Computed values

Task: estimate the PBE result for HfSiO₄ (010) (Cmmm, no. 65) (12.9 Å film).
Answer: CBM depth below vacuum 5.49 eV

Task: estimate the HSE06@PBE result for the (010) surface of LiSrSbS3 (P21/c) (12.4 Å film).
Answer: CBM depth below vacuum 3.58 eV

Q: What does PBEsol give for NaInS₂ (112̄0) (R3̄m, no. 166) (3.8 Å film)?
A: The CBM depth below vacuum is 3.22 eV.

Task: estimate the LDA result for the (11-20) surface of CsICl2 (R-3m) (6.0 Å film).
Answer: CBM depth below vacuum 3.94 eV

Q: What does HSE06@PBE give for AlTaO₄ (110) (I4₁md, no. 109) (6.9 Å film)?
A: The CBM depth below vacuum is 3.87 eV.

Task: estimate the r²SCAN+D3(BJ) result for zinc-blende AlP (110) (11.6 Å film).
Answer: CBM depth below vacuum 4.45 eV

Task: estimate the PBE result for YTaO₄ (100) (I4̄m2, no. 119) (4.0 Å film).
Answer: CBM depth below vacuum 2.63 eV

Q: What does PBEsol+D3(BJ) give for a sheet of Sb2Te3 (R-3m) (2 layers)?
A: The CBM depth below vacuum is 4.12 eV.

Q: What does PBE give for a (10-10) film of ZnS (about 10 Å thick, with O for the outermost S)?
A: The CBM depth below vacuum is 4.07 eV.

Task: estimate the r2SCAN result for the (10-10) surface of wurtzite BP (P63mc) (11.0 Å film).
Answer: CBM depth below vacuum 4.44 eV

Task: estimate the PBE+D3 result for the (0001) surface of ilmenite-type ZnSnO3 (R-3) (4.7 Å film).
Answer: CBM depth below vacuum 3.78 eV

Task: estimate the PBEsol result for CdZnSeTe (112̄0) (P3m1, no. 156) (4.3 Å film).
Answer: CBM depth below vacuum 3.34 eV

Q: What does PBE+D3(BJ) give for a 2D form of CdGeI₄ (Pm, no. 6) (3 layers)?
A: The CBM depth below vacuum is 3.96 eV.

Task: estimate the PBE+D4 result for InAl₂PAs₂ (010) (Cm, no. 8) (6.1 Å film).
Answer: CBM depth below vacuum 4.79 eV

Q: What does PBE give for Al₂B₂N₃P (010) (Cm, no. 8) (5.4 Å film)?
A: The CBM depth below vacuum is 3.02 eV.

Q: What does PBEsol give for Mg₃Zn₂O₅ (001) (Immm, no. 71) (15.0 Å film)?
A: The CBM depth below vacuum is 2.97 eV.

Task: estimate the r2SCAN result for Sc₂O₃ (100) (C2/m, no. 12) (16.9 Å film).
Answer: CBM depth below vacuum 2.54 eV

Q: What does LDA give for a (001)-oriented surface of Na₂SO₄ (V) (12.5 Å film)?
A: The CBM depth below vacuum is 2.72 eV.

Task: estimate the RPBE+D3 result for the (110) surface of AlSb (F-43m) (8.7 Å film).
Answer: CBM depth below vacuum 4.06 eV
Experiment gives it an electron affinity of 3.6 eV ((110) face, photoelectric threshold minus the band gap).

Q: What does r²SCAN+rVV10 give for BaZnAsF (100) (P4/nmm, no. 129) (8.4 Å film)?
A: The CBM depth below vacuum is 2.42 eV.

Task: estimate the PBE result for Al₂GaP₂As (112̄0) (P3m1, no. 156) (3.9 Å film).
Answer: CBM depth below vacuum 3.71 eV

Task: estimate the r²SCAN+rVV10 result for WMoN₂ (112̄0) (P3m1, no. 156) (5.8 Å film).
Answer: CBM depth below vacuum 4.09 eV

Task: estimate the PBEsol result for SrCd₂Sb₂ (112̄0) (P3̄m1, no. 164) (4.8 Å film).
Answer: CBM depth below vacuum 2.97 eV

Q: What does r2SCAN give for a 2D form of Hf₆S₁₀TeSe?
A: The CBM depth below vacuum is 5.00 eV.

Task: estimate the PBEsol result for wurtzite AgBr (112̄0) (13.1 Å film).
Answer: CBM depth below vacuum 4.66 eV
As measured, AgBr (Fm-3m) has an electron affinity of 3.5 eV (approximate value).

Q: What does LDA give for a 2D form of InGaSSe (R3m, no. 160) (1 layer) (remark: doubtful)?
A: The CBM depth below vacuum is 4.00 eV.

Q: What does LDA give for a 2D form of W₂Te₃S?
A: The CBM depth below vacuum is 3.99 eV.

Q: What does HSE06@PBE give for Ga₅P₂As₃ (010) (Cm, no. 8) (3.9 Å film)?
A: The CBM depth below vacuum is 3.42 eV.

Task: estimate the PBE result for the (0001) surface of α-quartz SiO2 (P3221) (7.3 Å film).
Answer: CBM depth below vacuum 4.78 eV
In the lab, SiO2 (amorphous) shows an electron affinity of 0.9 eV (300 K, approximate).

Q: What does PBE+D3(BJ) give for a (112̄0) thin film of MgZnO₂ (about 8 Å thick ({110} on the underlying cubic axes), with Cu for the outermost Zn)?
A: The CBM depth below vacuum is 3.81 eV.

Task: estimate the TPSS result for the (11-20) surface of CaAgAs (P63/mmc) (11.1 Å film).
Answer: CBM depth below vacuum 3.99 eV

Task: estimate the PBE+D3(BJ) result for CuPt-ordered InAlP₂ (112̄0) (R3m, no. 160) (8.0 Å film).
Answer: CBM depth below vacuum 3.98 eV